First-principles data

Q: What does PET-MAD-S 1.6 (machine-learned potential) give for the Zr₂CN (11-20) surface (#166) (4.9 Å thick layer)?
A: The surface energy is 3.4 J/m².

In experiments on TiCo2Sn (Fm-3m), a = 6.077 Å.
Q: What does r2SCAN give for Heusler TiCo₂Sn?
A: The cell parameter a is 6.060 Å.

Task: estimate the EAM (force field) result for the (111) surface of PdPt3 (Pm-3m) (6.9 Å film).
Answer: surface energy 2.0 J/m²

Task: estimate the r2SCAN result for Au substituting for Mg (next to 8 Mg) in CaMg3 (Fm-3m) (1 in 24).
Answer: energy of substitution -0.8 eV